Calculated properties

Calculations on Na₂BeGeSe₃S in P1, #1 with HSE06 yield a calculated bandgap energy of 3.21 eV.
With PBEsol, we obtain for hcp Au in P63/mmc an electronic DOS in a window of about ±0.2 eV centered on the Fermi energy of 0.297 states/eV per atom, a mean carrier speed at the Fermi energy of 12.91 10⁵ m/s, a VRH shear modulus G of 30.24 GPa, a modulus of elasticity (Hill average) of 85.73 GPa, a Poisson's ratio from the Hill-averaged bulk and shear moduli of 0.418 and a speed of sound (longitudinal, polycrystalline) of 3.336 km s⁻¹. Measurements on Au (Fm-3m) find a shear modulus of 28.5 GPa (polycrystal, hard drawn), a Young's modulus of 80 GPa and a longitudinal speed of sound of 3200 m/s (typical value). Measurements on Au (fcc, Fm-3m) find a Poisson's ratio of 0.42 (as drawn).
Calculations on Cd8S6SeTe in R3m (-1% uniaxial strain along [0001]) with r2SCAN yield a wavenumber of the lowest-lying optical phonon at the Brillouin zone centre (negative if imaginary) of 16.89 cm^-1.
With r2SCAN, we obtain for B5N2P2As in I-4m2 (-1% uniaxial strain along [001]) (remark: without LO-TO splitting) a highest Γ-point phonon frequency of 945 cm^-1.
Calculations on GaSb in P6₃mc, #186 (cell parameters taken from InSb) with N12-SX yield a calculated bandgap energy of 0.00 eV. Experimentally, unstrained GaSb (zincblende, F-43m) has a band gap of 0.7 eV (300 K).
Calculations on Ba₂LaBiO₆ in C2/m, #12 (-1.5% uniaxial strain parallel to [010]) with HSE12 yield a calculated min. direct gap of 4.524 eV, a strain energy per atom of 1.668 meV atom⁻¹ and a uniaxial stress (+ tensile, − compressive) of -2.127 GPa. Measurements on unstrained Ba2LaBiO6 (C2/m) find a band gap of 1.6 eV (optical absorption).
With r2SCAN, we obtain for InAlN₂ in R3̄m, #166 (+1.6% (112̄0) biaxial strain) a mean atomic volume of 10.7 A^3/atom.
Calculations on Sr₃Al₂As₄ in C2/c, #15 (+0.75% (100) biaxial strain) with PBEsol yield a strain energy per atom of 0.883 meV atom⁻¹ and a mean in-plane normal stress in the tension-positive convention of 0.703 GPa.